Simulation summary

anglesite (lead(II) sulfate) by optB88-vdW => lattice parameter a 8.472 Å, b 5.438 Å, unit-cell parameter c 6.997 Å; vs experiment: a = 8.48 Å (synchrotron powder XRD, on the paper's own axes)
Rh (rhodium metal) in No. 225 by LDA => longitudinal velocity of sound 6.59 km/s, transverse speed of sound 3.75 km/s, T_Debye 522 K; vs experiment: longitudinal speed of sound 6190 m/s, transverse speed of sound 3465 m/s (polycrystal, 293 K), Debye temperature 500 K (fcc, calorimetric, low-temperature limit)
RhGe in Pnma by PBE => formation energy per atom -0.54 eV atom⁻¹; vs experiment: formation enthalpy -110 kJ/mol (by direct synthesis calorimetry)
ferruccite (NaBF4) in Cmcm by MS2 => theoretical band gap 8.52 eV
spinel CoCr2O4 in Fd-3m by r²SCAN => lattice parameter a 8.318 Å; vs experiment: a = 8.32 Å (spinel)
chromium germanium carbide MAX phase by MS2 => net magnetization 0.47 μ_B/atom
rock-salt barium sulphide in No. 225 by PBE+D3 => elastic constant C33 102 GPa, elastic constant C44 17.7 GPa, elastic constant C66 17.7 GPa
K2ZnSn2Se6 in No. 130 by PBEsol => volume per atom 29.4 Å³ per atom; vs experiment: volume 29.55 Å³/atom (293 K, diffraction)
NiPS3 (nickel thiophosphate) in No. 12, at the r2SCAN+rVV10 geometry by HSE06 => theoretical band gap 2.94 eV; vs experiment: optical gap 1.8 eV (roughly, the onset of absorption above weak d–d peaks, between 10 and 400 K, by spectroscopic ellipsometry, on a single crystal)
Ba4Ge3S9Cl2 in No. 173 by r2SCAN+rVV10 => formation energy per atom -1.63 eV atom⁻¹
Ca(OH)2 (slaked lime) in No. 164 by revPBE => isotropic shear modulus 11.8 GPa, E_iso 27.9 GPa, aggregate Poisson's ratio 0.180, elastic constant C11 82.6 GPa, elastic constant C12 23.6 GPa, elastic constant C13 0.1 GPa; vs experiment: shear modulus 21.2 GPa (single crystal, Brillouin scattering), Young's modulus 52.2 GPa (single crystal, Brillouin scattering), Poisson's ratio 0.225 (portlandite, polycrystal average from single-crystal elastic constants, Brillouin spectroscopy), C11 102.8 GPa (single crystal, Brillouin scattering), C12 32.1 GPa (single crystal, Brillouin scattering), C13 8.4 GPa (single crystal, Brillouin scattering)
Ca3Fe2Si3O12 in No. 230 by vdW-DF3-opt2 (remark: in its own antiferromagnetic order) => net magnetization 0.00 μ_B/atom
rock-salt quicklime in No. 225 by r2SCAN+D4 => elastic constant C33 237 GPa, elastic constant C44 79.7 GPa, elastic constant C66 79.7 GPa; vs experiment: C44 81 GPa (single crystal, single-crystal ultrasonics)
Mn5Si3O12 in No. 230 by r2SCAN+D4 => formation energy per atom -2.50 eV atom⁻¹
AlB2-type zirconium diboride by PBE+D3 => elastic constant C33 454 GPa, elastic constant C44 270 GPa, elastic constant C66 268 GPa; vs experiment: C33 436 GPa (hexagonal), C44 247.5 GPa (single crystal, 300 K), C66 255.4 GPa (single crystal, 300 K, rectangular parallelepiped resonance)
wurtzite CdSe in P63mc by revPBE+D3 (remark: the highest of several in any direction) => LO phonon frequency at Γ 205 cm⁻¹; vs experiment: zone-centre LO phonon 26.1 meV, or 211 cm⁻¹ (bulk)
ErPdBi in F-43m by AM05 => K_0 91 GPa
K3Ta2AsSe11 in Cc by r2SCAN+rVV10, corrected for spin-orbit coupling => formation energy per atom -0.84 eV atom⁻¹
rock-salt CaS in Fm-3m by PBE0 => NAC-corrected ω_max at Γ 351 cm⁻¹, LO phonon frequency at Γ 351 cm⁻¹; vs experiment: zone-centre LO phonon 342 cm⁻¹
CoSb2O6 (cobalt antimonate) in No. 136 by r²SCAN => lattice parameter a 4.665 Å, unit-cell parameter c 9.340 Å; vs experiment: a = 4.649, c = 9.276 Å (powder, neutron diffraction)
α-aluminum by r²SCAN => volume per atom 15.9 Å³ per atom; vs experiment: volume 16.41 Å³/atom (diffraction)
1T-CrTe2 in P-3m1 by BLYP => volume per atom 30.2 Å³ per atom
Ni2MnGa in Fm-3m by revPBE => formation energy per atom -0.29 eV atom⁻¹; vs experiment: formation enthalpy -119.2 kJ/mol (298 K, direct reaction calorimetry)
apatite calcium fluoride phosphate by r2SCAN0 => theoretical band gap 8.73 eV